Calculated properties

| crystal | space group | system | expt. | functional | remark | result |
|---|---|---|---|---|---|---|
| In8Se7S | P3m1 | neutral S-on-Se antisite (site 7 of 7), 48-atom cell, from the pure elements | - | r²SCAN+D3(BJ)-ATM | doubtful: it includes the strain energy of another functional's geometry | formation energy -0.17 eV |
| Cu2O3 | Fdd2 | (010) facet, 11.9 Å film | - | hybrid DFT (HSE06) | - | ionization potential 7.87 eV |
| KLaHf2O6 | C2/m | - | - | DFT (PBEsol) | - | shear modulus (Hill average) 35.54 GPa; Young's modulus (Hill average) 94.29 GPa; Poisson's ratio (Hill average) 0.327; longitudinal speed of sound in a polycrystal 4.931 km/s; transverse speed of sound in a polycrystal 2.503 km/s; elastic Debye temperature 316.0 K |
| Sc8Se3S4 | C2/m | P substituting for S (site 3 of 3), 1 in 8 | - | DFT-LDA | - | density of states within about 0.4 eV of the Fermi level 0.532 states/eV per atom |
| Al6NAsSb4 | C2 | V_Sb^{×} (site 1 of 4), 36-atom cell | - | r²SCAN+D3(BJ)-ATM+SOC | - | calculated gap between filled and empty levels 0.000 eV |
| BiAg2NaBr6 | R3 | Ca_Na, 1 in 4 | - | hybrid DFT (HSE06) | doubtful: the cell's symmetry or starting geometry may have kept it from a lower structure | calculated gap between filled and empty levels 0.000 eV |
| Cu2TeBr6 | R-3 | Te_Cu^{×}, 36-atom cell, from the pure elements | - | r²SCAN+D4 | - | formation energy 2.31 eV |
| Pt2IrZr | P4/mmm | V_Zr^{×}, 32-atom cell, from the pure elements | - | DFT (r2SCAN) | - | formation energy 5.38 eV |
| Sc2AgAl2 | P4/mbm | neutral Al interstitial, 30-atom cell | - | HSE03 | - | density of states within about 0.4 eV of the Fermi level 0.487 states/eV per atom |
| Ag2Se | Pnma | (010) facet, 9.6 Å film | bulk Ag2Se (P212121): band gap 0.2 eV (polycrystal) | hybrid DFT (HSE06) | - | calculated smallest direct gap 1.576 eV |
| SnRbCsI6 | F-43m | Ga_Sn, 1 in 4 | - | DFT (r2SCAN) | - | substitution energy 0.86 eV |
| Ni3Zr2 | Cmce | - | - | PET-OMat-S (machine-learned potential) | - | volume 15.4 Å³/atom |
| Zn2HgMgS4 | Cm | - | - | OFR2 | - | calculated band gap 1.48 eV |
| Zr6C2N | P4_2/mnm | (101) facet, 9.5 Å film | - | DFT (r2SCAN) | - | mean distance to the nearest neighbour 2.208 Å; distance between the film's outermost nuclei 7.979 Å; shortest distance between two atoms 2.125 Å |
| Zn3SSeTe | Imm2 | - | - | hybrid DFT (HSE06) | - | volume 23.9 Å³/atom |
| alpha-Al8Cr5 | R3m | Ga_Al (next to 9 Al and 3 Cr), 1 in 16 | - | optPBE-vdW | - | density of states within about 0.4 eV of the Fermi level 0.851 states/eV per atom; spin polarisation near the Fermi level -1.32 %; net spin moment of the cell 4.26 μB; largest spin moment on one atom 0.845 μB |
| K2Li2RhO4 | C2/m | - | - | DFT (r2SCAN) | - | calculated widest gap near the Fermi level 1.212 eV |
| AlNb2TaB8 | P6/mmm | Ti_Ta, 1 in 4 | - | DFT-LDA | doubtful: it includes the strain energy of another functional's geometry | substitution energy -1.46 eV |
| CuAlSeTe | I212121 | - | - | revM06 | - | calculated widest gap near the Fermi level 3.414 eV; calculated gap between filled and empty levels 3.414 eV |
| CaBe2Ge2-type Ir2YSi2 | - | - | a = 4.094, c = 9.686 Å (powder XRD) | DFT (PBEsol) | - | lattice constant a 4.091 Å; lattice constant c 9.789 Å |
| Ni3PtSi5 | P3m1 | V_Ni^{×} (next to 1 Pt and 7 Si), 36-atom cell, from the pure elements | - | r²SCAN+rVV10 | - | formation energy 2.10 eV |
| YZn3 | Pnma | (001) surface, 14.9 Å film | - | DFT (PBEsol) | - | density of states within about 0.2 eV of the Fermi level 0.612 states/eV per atom |
| Ga4Zn3Ba | P4/mmm | V_Ga^{×}, 32-atom cell, from the pure elements | - | PET-MAD-S 1.6 (machine-learned potential) | - | formation energy 1.13 eV |
| NdSBr | P21/c | - | - | DFT (r2SCAN) | - | magnetic moment 1.00 μB/atom |